{"formula": "Cs2S2O6", "sg": "P63mc", "xc": "DD-RSH-CAM with spin-orbit coupling", "calculated bandgap [eV]": 9.74}
{"formula": "Pd7B3", "sg": "P63mc", "case": "Cl interstitial", "xc": "r2SCAN meta-GGA", "remark": "with one B atom pushed out of its site", "relaxation volume of one Cl interstitial [Å3]": 27.5}
{"formula": "V4Ir4C3", "sg": "R-3m", "case": "(0001) slab", "xc": "r2SCAN meta-GGA", "E_surf [J m-2]": 2.17}
{"formula": "Sc5Sn3", "sg": "P63/mcm", "case": "(0001) slab", "xc": "r2SCAN meta-GGA", "E_surf [J m-2]": 1.16}
{"formula": "Mg2NF", "sg": "I41/amd", "xc": "r2SCAN meta-GGA", "incompressibility [GPa]": 113}
{"formula": "stannite-type copper zinc tin sulphide", "case": "(001) slab", "observed": "Cu2ZnSnS4 (I-4): ionisation energy 5.28 eV (single crystal, XPS)", "xc": "HSE06, as a correction to r²SCAN+rVV10", "HSE06 ionization potential [eV]": 5.40, "EA (HSE06) [eV]": 4.21}
{"formula": "Hf3FeCo8", "sg": "R-3m", "xc": "r2SCAN meta-GGA", "E_f [eV atom⁻¹]": -0.20}
{"formula": "VSe5", "sg": "P-1", "xc": "r²SCAN+rVV10", "maximum atomic magnetic moment μ_max [μB]": 1.13, "magnetization [T]": 0.00, "ferromagnetic stabilization energy relative to the lowest competing magnetic order [meV per magnetic atom]": -91}
{"formula": "Rh2HfGa", "sg": "I4/mmm", "xc": "r2SCAN meta-GGA", "incompressibility [GPa]": 206}
{"formula": "Ag2CdSiS4", "sg": "Pc", "observed": "Ag2CdSiS4 (Pmn21): band gap 2.56 eV (powder, diffuse reflectance)", "xc": "HSE06 hybrid DFT", "calculated lowest direct bandgap [eV]": 2.63, "calculated Eg^SOC [eV]": 2.55, "ρ_calc [g/cm³]": 4.45, "E_compound − E_competing phases [meV atom⁻¹]": -20}
{"formula": "Cu2HfGa", "sg": "P63/mmc", "case": "(11-20) slab", "xc": "r2SCAN meta-GGA", "E_surf [J m-2]": 1.93}
{"formula": "La4BiTe3", "sg": "I4/mmm", "xc": "r²SCAN+rVV10", "mean atomic volume [Å³/atom]": 34.4}
{"formula": "AlSiP3", "sg": "Pnma", "xc": "r2SCAN meta-GGA", "incompressibility [GPa]": 92}
{"formula": "Fe4CoAl2", "sg": "R-3m", "case": "(11-20) slab", "xc": "the study of adsorption in BEEF-vdW (on RPBE's structures)", "Bayesian error estimate σ for the adsorption energy of hydrogen (BEEF-vdW) [eV]": 0.07, "Bayesian error estimate σ for the adsorption energy of nitrogen (BEEF-vdW) [eV]": 0.26, "BEEF-vdW error estimate for the adsorption energy of hydrogen relative to that of nitrogen [eV]": 0.22}
{"formula": "Ti6Ni7Al16", "sg": "Fm-3m", "xc": "r2SCAN meta-GGA", "mean atomic volume [Å³/atom]": 13.9}
{"formula": "ScZr4N5", "sg": "Immm", "xc": "r2SCAN meta-GGA", "incompressibility [GPa]": 254}
{"formula": "Mg4HgS5", "sg": "I-4", "xc": "r2SCAN meta-GGA", "r2SCAN electronic dielectric constant": 4.37}
{"formula": "Zn5Se4S", "sg": "I-4", "xc": "G0W0 from r²SCAN (with r²SCAN's spin-orbit coupling added)", "calculated G0W0+SOC direct band gap [eV]": 2.80, "calculated ΔEg (direct minus fundamental, SOC-corrected G0W0) [eV]": 0.00}
{"formula": "chromic fluoride", "sg": "R-3c", "case": "start: r²SCAN", "xc": "DFT (r²SCAN)", "Eg (r2SCAN starting point of G0W0) [eV]": 3.07}
{"formula": "YBi2O4Br", "sg": "P4/mmm", "xc": "r²SCAN+rVV10", "modulus of rigidity (G) [GPa]": 45, "tensile modulus [GPa]": 114}
{"formula": "La3Ag3Bi4", "sg": "I-43d", "case": "(211) slab", "xc": "r2SCAN meta-GGA", "E_surf [J m-2]": 0.82}
{"formula": "Ru2Ir", "sg": "Cmcm", "xc": "r²SCAN+rVV10", "E_f [eV atom⁻¹]": -0.06}
{"formula": "Na2Sn2Se3", "sg": "I213", "xc": "r²SCANh", "calculated lowest direct bandgap [eV]": 1.62, "calculated Eg^SOC [eV]": 1.42, "ρ_calc [g/cm³]": 4.48, "E_compound − E_competing phases [meV atom⁻¹]": 52}
{"formula": "CaMgTi2O6", "sg": "P42/nmc", "xc": "r2SCAN meta-GGA", "modulus of rigidity (G) [GPa]": 116, "tensile modulus [GPa]": 291}